First-principles data

crystal & space group & case & theory & remark & result & experiment \\
\hline
Tl2Co3CrSe4 & P-4m2, No. 115 & +1.2% shear strain between [110] and [001] & rev-vdW-DF2 & doubtful & mean distance to the nearest neighbour 2.543 Å; shortest distance from Se to its first shell of neighbours 2.340 Å; longest distance from Se to its first shell of neighbours 2.392 Å & - \\
Ge2SbGaTe5 & P3m1, No. 156 & at 4 GPa & rev-vdW-DF2 & - & volume 26.2 Å³ per atom & - \\
fcc Fe & - & - & PET-OMat-S (machine-learned potential) & not the ground state & bulk modulus 105 GPa & bulk modulus 127 GPa (fcc, zero-pressure value from linear pressure fit, synchrotron X-ray diffraction) \\
B20 RuGe & P213 & +2% biaxial strain in the (111) plane & PBE & doubtful: the gap is so narrow that the bands may be crossed or inverted & computed band gap 0.07 eV & unstrained RuGe (B20 cubic, P213): band gap 0.15 eV (ceramic, electrical resistivity) \\
CdO & F-43m & - & HSE06 & - & computed smallest direct gap 0.994 eV & CdO (rocksalt, Fm-3m): smallest direct gap 2.3 eV (optical band gap) \\
Ca2MgPbGe2 & I-4 & - & MACE-MPA-0 (machine-learned potential) & - & shear modulus (Hill average) 12.30 GPa; Young's modulus (Hill average) 33.26 GPa; highest zone-centre vibration of the computed cell 206.4 cm⁻¹; energy relative to the P-4m2 order with 100% unlike pairs 88.99 meV/atom & - \\
Ru2TaTi & P4/mmm, No. 123 & on the lattice of TiWRu2 & LAK & - & density of states within about 0.2 eV of the Fermi level 0.728 states/eV per atom; mean Fermi velocity 4.234 10⁵ m/s & - \\
GeSi7 & R3m, No. 160 & - & r2SCAN & - & computed smallest direct gap 1.715 eV & - \\
VCr2InO8 & C2/m, No. 12 & - & r2SCAN & - & largest spin moment on one atom 1.620 μB & - \\
Sb2Se3 & - & sheet & PBEsol & - & ionization potential 5.17 eV & - \\
NiCoPd & P-6m2, No. 187 & - & EAM (force field) & - & lowest optical phonon at the zone centre (negative if imaginary) -52.32 cm⁻¹ & - \\
ZrHf4N5 & I4/mmm, No. 139 & - & PET-MAD-S 1.6 (machine-learned potential) & - & bulk modulus 225 GPa & - \\
NiCo2VSi2 & P2_1/m, No. 11 & +1% uniaxial strain along [001] & LAK & - & density of states within about 0.4 eV of the Fermi level 0.749 states/eV per atom & - \\
MoW2O9 & Cmmm, No. 65 & +2.25% biaxial strain in the (001) plane, other dimensions held & PBE & doubtful: the gap is so narrow that the bands may be inverted & hole mass (harmonic mean over directions) 1.960 m_e & - \\
magnesiochromite (Cr2MgO4) & - & -2.4% uniaxial strain along [111], other dimensions held & PET-OMat-S (machine-learned potential) & not the ground state & energy relative to the unstrained cell 5.874 meV/atom; uniaxial stress, positive in tension -7.202 GPa & - \\
Al2GaSc2N5 & R-3m, No. 166 & on the lattice of Sc2InAl2N5 & PBEsol & - & static dielectric constant 64.8 & - \\
HfGeSi2O8 & I-4m2, No. 119 & -2% biaxial strain in the (001) plane & LAK & - & mean electron effective mass 0.42 electron masses & - \\
Ca3AsCl3 & Pm-3m, No. 221 & - & PET-MAD-S 1.6 (machine-learned potential) & - & longitudinal speed of sound in a polycrystal 5.382 km/s; transverse speed of sound in a polycrystal 3.247 km/s; elastic Debye temperature 355.7 K & - \\
Ti3VO8 & P-4m2 & at 7.5 GPa & LAK & - & density of states within about 0.4 eV of the Fermi level 0.214 states/eV per atom; spin polarisation near the Fermi level 98.91 %; largest spin moment on one atom 1.032 μB & - \\
GaFe2 & Cmmm, No. 65 & at 9 GPa & PBEsol & - & density of states within about 0.4 eV of the Fermi level 0.896 states/eV per atom; largest spin moment on one atom 1.810 μB & - \\
NiCoPt2 & I-4m2, No. 119 & - & SCAN & doubtful: it includes the strain energy of another functional's geometry & formation energy -0.18 eV per atom & - \\
L10 NiFe & P4/mmm, No. 123 & -1% biaxial strain in the (001) plane & AM05 & - & net magnetic moment 1.55 μB per atom & unstrained Fe0.5Ni0.5 (alloy, Fm-3m): saturation moment per atom 1.65 μB (magnetisation) \\
hexagonal GeSb4Te7 & P-3m1, No. 164 & +2% biaxial strain in the (0001) plane & rVV10 & - & lattice constant a 4.465 Å; lattice constant c 23.43 Å; density 5.962 g/cm³; mean distance to the nearest neighbour 3.096 Å; shortest distance from Sb to its first shell of neighbours 3.078 Å; longest distance from Sb to its first shell of neighbours 3.267 Å & unstrained GeSb4Te7 (hexagonal, P-3m1): a = 4.21, c = 23.65 Å; unstrained GeSb4Te7 (trigonal, P-3m1): density 6.503 g/cm³ (calculated from lattice parameters) \\
Ge3Si3N8 & Imm2, No. 44 & - & r2SCAN & - & lattice constant a 5.631 Å; lattice constant b 5.654 Å; lattice constant c 7.981 Å; density 5.414 g/cm³; mean distance to the nearest neighbour 1.853 Å; shortest distance from Si to its first shell of neighbours 1.790 Å & - \\
Ni3FeK4F12 & Cmmm, No. 65 & - & PBE+U & - & computed gap between filled and empty bands at the mesh's k-points, which can be wider than the band gap (0 if under 0.1 eV) 2.80 eV & - \\
WIr2TaO8 & Cmm2, No. 35 & - & PBE & - & density of states within about 0.4 eV of the Fermi level 0.271 states/eV per atom & - \\
Sn3BaO4 & - & atomically thin sheet, on the lattice of PbSn3O4 & HSE06 & - & computed smallest direct gap 2.329 eV & - \\
AlInCdSe4 & - & atomically thin sheet, on the lattice of CdInAlS4 & HSE06@PBE & doubtful & ionization potential 5.04 eV & - \\
LaAl2B & P6222 & +1% uniaxial strain along [11-20] & PBEsol & - & density of states within about 0.4 eV of the Fermi level 0.482 states/eV per atom & - \\
C2Si & P3m1, No. 156 & -3.6% biaxial strain in the (0001) plane & PBE & without LO-TO splitting & highest zone-center phonon frequency 1127 cm⁻¹ & - \\
NaAuF4 & I4/mcm & +2% biaxial strain in the (110) plane & PBEsol & - & computed band gap 1.78 eV & - \\
CaMgAsI & Pmm2 & - & PET-OMat-S (machine-learned potential) & - & formation energy -0.92 eV per atom & - \\